Simulation summary

[vdW-DF2] TiN: cell volume per atom = 10 Å³ per atom [observed: volume = 9.51 Å³/atom (diffraction)]
[revPBE+D3] beta-K₂CrO₄: cell volume per atom = 17 Å³ per atom [observed: volume = 16.84 Å³/atom (diffraction)]
[r2SCANh] Bi₂Ge₃O₉ (P6₃/m): cell volume per atom = 15 Å³ per atom [observed: volume = 14.86 Å³/atom (diffraction)]
[r2SCAN0] rhombohedral Bi: cell volume per atom = 37 Å³ per atom [observed: volume = 35.07 Å³/atom (78 K, diffraction)]
[r2SCAN+rVV10] FeB-type YNi (Pnma): cell volume per atom = 20 Å³ per atom [observed: volume = 20.34 Å³/atom (diffraction)]
[PBEsol] CaCl2-type CaBr₂ (Pnnm): cell volume per atom = 32 Å³ per atom [observed: volume = 32.74 Å³/atom (diffraction)]
[r2SCAN] CrB-type HfPt: cell volume per atom = 19 Å³ per atom [observed: HfPt (Pm-3m): volume = 16.85 Å³/atom (diffraction)]
[vdW-DF2] PbFeO(BO₃) (Pnma): cell volume per atom = 13 Å³ per atom [observed: volume = 12.39 Å³/atom (293 K, diffraction)]
[vdW-DF3-opt2] wurtzite MgTe: cell volume per atom = 34 Å³ per atom [observed: volume = 32.42 Å³/atom (diffraction)]
[PBEsol] BaMn2P2 (I4/mmm): cell volume per atom = 18 Å³ per atom [observed: volume = 21.29 Å³/atom (diffraction)]
[BEEF-vdW] PdPb₂ (I4/mcm): cell volume per atom = 25 Å³ per atom [observed: volume = 22.95 Å³/atom (diffraction)]
[RPBE] zircon-type CeVO₄: cell volume per atom = 15 Å³ per atom [observed: volume = 14.62 Å³/atom (diffraction)]
[HSE06] chalcopyrite AgAlTe₂: cell volume per atom = 31 Å³ per atom [observed: volume = 29.31 Å³/atom (diffraction)]
[PBE] SrAuSi₃ (I4mm): cell volume per atom = 20 Å³ per atom
[B3LYP] Ba₃Dy₂P₄S₁₆ (Pbcn): cell volume per atom = 27 Å³ per atom [observed: volume = 24.72 Å³/atom (293 K, diffraction)]
[HSE06] TbN (Fm3̄m): cell volume per atom = 15 Å³ per atom [observed: volume = 15.01 Å³/atom (diffraction)]
[r2SCAN+D3] chiolite Na₅Al₃F₁₄: cell volume per atom = 11 Å³ per atom [observed: volume = 11.63 Å³/atom (diffraction)]
[vdW-DF-cx] UB₄ (P4/mbm): cell volume per atom = 10 Å³ per atom [observed: volume = 9.97 Å³/atom (diffraction)]
[BEEF-vdW] CsCeCdSe₃ (Cmcm): cell volume per atom = 36 Å³ per atom [observed: volume = 32.91 Å³/atom (153 K, diffraction)]
[r2SCAN+D4] full-Heusler Ru₂VGe: cell volume per atom = 13 Å³ per atom
[r2SCAN+rVV10] monoclinic B₂S₃ (P2₁/c): cell volume per atom = 20 Å³ per atom [observed: volume = 20.04 Å³/atom (diffraction)]
[r2SCANh] Co₂TiSi (Fm3̄m): cell volume per atom = 12 Å³ per atom
[r2SCAN] antifluorite Na₂O: cell volume per atom = 14 Å³ per atom [observed: volume = 14.25 Å³/atom (diffraction)]
[HSE06+D3] BaPd(IO₃)₄ (P1): cell volume per atom = 16 Å³ per atom [observed: volume = 16.60 Å³/atom (293 K, diffraction)]